DFT results

Q: What does SCAN give for AgCuAl2S4 (I-42m) (+1.5% biaxial strain in the (001) plane)?
A: The effective mass of electrons is 0.24 m_0.

Q: What does DFT-PBEsol give for Ag2ZnBr4 (Aem2) (on the lattice of Ag2ZnCl4)?
A: The mean nearest-neighbour distance is 2.470 angstrom and the mean distance between the Br site and its first-shell neighbors is 2.482 angstrom.

Task: estimate the LDA (VWN) result for PtNbSe2Te2 (No. 164).
Answer: DOS near E_F (about ±0.2 eV) 0.457 states/eV per atom

Q: What does PBEsol+DMFT give for YFe2O (No. 74) (-1% uniaxial strain parallel to [010]) (remark: doubtful: the result may have an error that comes from the set-up or the analysis)?
A: The long-time d-shell moment in the paramagnet (maximum over sites) is 0.916 μ_B, the largest unscreened (instantaneous) d-shell local moment is 1.945 μ_B and the mass enhancement m*/m is 2.493.

As measured, unstrained FeSi2 (Cmce) has a volume of 12.54 Å³/atom (diffraction).
Task: estimate the DFT-HSE06 result for orthorhombic FeSi2 (biaxially strained by -1.5% in the (100) plane).
Answer: mean atomic volume 11.8 Å³ per atom

Q: What does DFT-PBEsol give for CoGe2 (No. 140)?
A: The mean atomic volume is 13.5 Å³ per atom.

Task: estimate the PET-OMat-S (machine-learned potential) result for Cu4ScP2 (No. 136).
Answer: bulk modulus B_0 130 GPa

In experiments on CuAlTe2 (chalcopyrite, I-42d), the band gap is 2.06 eV (300 K).
Q: What does DFT-HSE06 give for CuAlTe2 (Pmn21)?
A: The computed E_g^dir is 1.062 eV.

Q: What does HSE03 give for FeSi-type ZrSb?
A: The Poisson's ratio (Hill) is 0.256, the isotropic aggregate V_P is 5.078 km s⁻¹, the transverse acoustic velocity v_T in polycrystalline form is 2.906 km s⁻¹ and the Debye characteristic temperature from elastic data is 340.5 K.

Task: estimate the DFT-HSE06 result for CdLi2SiS2Se2 (No. 5).
Answer: computed E_g^dir 3.374 eV, hole conductivity effective mass (directional harmonic mean) 1.283 m_0, polycrystalline shear modulus in the Voigt-Reuss-Hill approximation 19.25 GPa, Hill Young's modulus E_H 50.05 GPa, Poisson's ratio (Hill) 0.300 and isotropic aggregate V_P 4.369 km s⁻¹

As measured, Cu3N (Pm-3m) has an optical gap of 1.92 eV (anti-ReO3, UV-vis absorption).
Task: estimate the B3LYP result for anti-ReO3 Cu3N.
Answer: computed E_gap 1.73 eV

Task: estimate the DFT-PBEsol result for In2NaI3 (No. 71).
Answer: effective mass of electrons 0.34 m_0